crystal	space group	method	result	observed
Cd4ZnO5	#166	SevenNet-l3i5 (machine-learned potential)	volume 13 Å³ per atom	-
HfCrGa4	#47	GGA-PBE	formation energy -0.1 eV per atom	-
delafossite CuAlO2	#166	PW91	formation energy -2.1 eV per atom	-
AlTaO4	#119	MACE-MPA-0 (machine-learned potential)	volume 12 Å³ per atom	AlTaO4 (C2/m): volume 11.73 Å³/atom (diffraction)